DFT results

When LiNi₂P₂ (I4/mmm) is calculated with PET-OMAD-S (machine-learned potential), the average volume per atom is 12.6 Å^3/atom. In the lab, it shows a volume of 13.04 Å³/atom (diffraction). When Ba₃Ta₂O₈ (R3̄m) is calculated with SevenNet-0 (machine-learned potential), the formation enthalpy is -3.01 eV/atom.